{"compound": "CaCr4C4", "space_group": "I4/m", "system": "(100) surface", "method": "r²SCAN", "WF [eV]": 2.64}
{"compound": "tetragonal barium titanate", "space_group": "P4mm", "method": "HSE", "calculated smallest direct gap [eV]": 3.77, "calculated band gap in the presence of spin-orbit coupling [eV]": 3.31, "experiment": "smallest direct gap = 3.05 eV (tetragonal, single crystal, 298 K, from k^2 extrapolation, optical absorption edge), band gap = 3.1 eV (single crystal)"}
{"compound": "(0001)-oriented Ba1 O11 Ta2 V2 surface", "space_group": "R-3m", "method": "r2SCAN+U", "remark": "may be polar", "surface energy [J/m2]": 1.76}
{"compound": "eta-carbide Mo3Ni3C", "method": "r²SCAN", "volume per atom [Å3/atom]": 11.8}
{"compound": "CsPd4Bi12", "space_group": "Im-3", "method": "r2SCAN+rVV10", "E_f [eV per atom]": -0.23}
{"compound": "B1 Ca1 O4 Y1", "space_group": "Pnma", "method": "an estimate of Ce³⁺'s light (r2SCAN+U ΔSCF and a learned potential's force constants, scaled to measurement)", "estimated photon energy of 5d → 4f emission from trivalent cerium [eV]": 2.56}
{"compound": "(100)-oriented zinc-blende gallium bismuthide surface", "method": "RPBE", "WF [eV]": 4.08}
{"compound": "Zr2O", "space_group": "P312", "system": "(11-21) surface", "method": "r²SCAN", "surface energy [J/m2]": 1.81}
{"compound": "Nb1 O4 Si1", "space_group": "I41/amd", "system": "carbon interstitial defect", "method": "r²SCAN", "remark": "with one O atom pushed out of its site", "partial atomic volume of a single added C atom [Å^3]": 1.2}
{"compound": "Bi3 Y5", "space_group": "Pnma", "method": "r²SCAN", "maximum atomic magnetic moment μ_max [μ_B]": 0.17, "spontaneous magnetization [T]": 0.00, "absolute value of the spin polarization at E_F [%]": 0.00, "energy change from FM to the most stable non-FM ordering [meV per magnetic atom]": -6}
{"compound": "CuBe2GaS4", "space_group": "I-4", "method": "r²SCAN", "mass per unit volume [g/cm3]": 3.55, "cohesion energy [eV per atom]": 4.22}
{"compound": "(111)-oriented Co3 Ti2 Zr1 surface", "space_group": "P4/mmm", "method": "r²SCAN", "surface energy [J/m2]": 2.30}
{"compound": "O3 Rb2 Sn2", "space_group": "R-3m", "method": "r2SCAN+rVV10", "calculated bandgap [eV]": 1.24}
{"compound": "rubidium tetracyanoplatinate (Rb2Pt(CN)4)", "space_group": "Imma", "method": "r2SCAN+rVV10", "E_f [eV per atom]": -0.26}
{"compound": "As1 Se1 Te1", "space_group": "C2/m", "method": "r2SCAN+rVV10", "lowest formation energy of an A_B + B_A antisite defect pair [eV]": 0.46}
{"compound": "hafnium oxide (HfO2)", "space_group": "P42/nmc", "method": "HSE", "calculated smallest direct gap [eV]": 6.43, "experiment": "HfO2 (monoclinic, P21/c): smallest direct gap = 5.61 eV (powder, 300 K, diffuse reflectance)"}
{"compound": "(20-1)-oriented Ag1 Bi2 K1 O4 surface", "space_group": "C2/m", "method": "r2SCAN+rVV10", "EA (semi-local DFT) [eV]": 1.15, "ionization energy (IE) calculated with a semilocal XC functional [eV]": 3.33}
{"compound": "Pd4Cu", "space_group": "I4/mmm", "system": "(107) surface", "method": "r²SCAN", "WF [eV]": 5.04}
{"compound": "Ruddlesden–Popper Sr3Ti2O7", "method": "r2SCAN+U", "shear modulus [GPa]": 93, "Young's modulus E [GPa]": 232}
{"compound": "Ga2 Ge1 N4 Zn1", "space_group": "I-42m", "method": "r²SCAN", "shear modulus [GPa]": 108, "Young's modulus E [GPa]": 273}
{"compound": "In2 Ir1 Nd1", "space_group": "Cmcm", "method": "r2SCAN+rVV10", "bulk modulus B [GPa]": 100}
{"compound": "InAl2N3", "space_group": "Cmc21", "system": "neutral N vacancy", "method": "r²SCAN", "remark": "unsure", "vacancy-induced Δμ_tot [μ_B]": 0.00}
{"compound": "(001)-oriented Hf1 Pb3 Pd12 surface", "space_group": "P4/mmm", "method": "PET-MAD", "non-dissociative H2 adsorption energy for structures optimised and evaluated with a machine-learning interatomic potential [eV]": -0.17}
{"compound": "SrNi4O8", "space_group": "R-3m", "method": "r²SCAN", "shear modulus [GPa]": 51, "Young's modulus E [GPa]": 132}